Calculated properties

Formula	Symmetry	Case	Functional	Volume per atom [A^3/atom]	experiment
monoclinic TaNb<sub>7</sub>C<sub>4</sub>N<sub>4</sub>	C2, No. 5	(001) biaxial strain, ε = +1.6%	GGA-PBEsol	11.2	-
cubic LaFeO<sub>3</sub>	Pm-3m, No. 221	-	GGA-PBE	11.6	LaFeO3 (Pnma): volume = 12.11 Å³/atom (diffraction)
orthorhombic CaZrMn<sub>2</sub>Co<sub>2</sub>	Imm2, No. 44	(001) biaxial strain, ε = +1%	GGA-PBEsol	14.5	-
RuMoP	P-62m	-	GGA-PBEsol	13.4	-
Mo3InSe3	P63/m	-1% biaxial strain in the (0001) plane	PET-OMat-S (machine-learned potential)	22.6	-
monoclinic Sn<sub>3</sub>SiO<sub>8</sub>	C2/m, No. 12	-	PET-OMAD-S (machine-learned potential)	11.0	-
tetragonal BaCdAsF	P4/nmm, No. 129	-	vdW-DF-cx	22.9	-
orthorhombic NbW<sub>2</sub>Mo	Pmmm, No. 47	(001) biaxial strain, ε = -0.5%	PET-OMat-S (machine-learned potential)	16.4	-
Mn3SnN	R-3m	+1.6% biaxial strain in the (0001) plane	GGA-PBE	12.9	-
zinc-blende SiGe	F-43m	-	r²SCAN	21.4	-
2H-WSe2	P63/mmc	-1% biaxial strain in the (0001) plane	GFN1-xTB (tight binding)	18.5	unstrained WSe2 (P63/mmc): volume = 20.15 Å³/atom (diffraction)
monoclinic Hf<sub>2</sub>Ta<sub>3</sub>NbC<sub>6</sub>	Pm, No. 6	(001) biaxial strain, ε = -1%	r²SCAN	11.4	-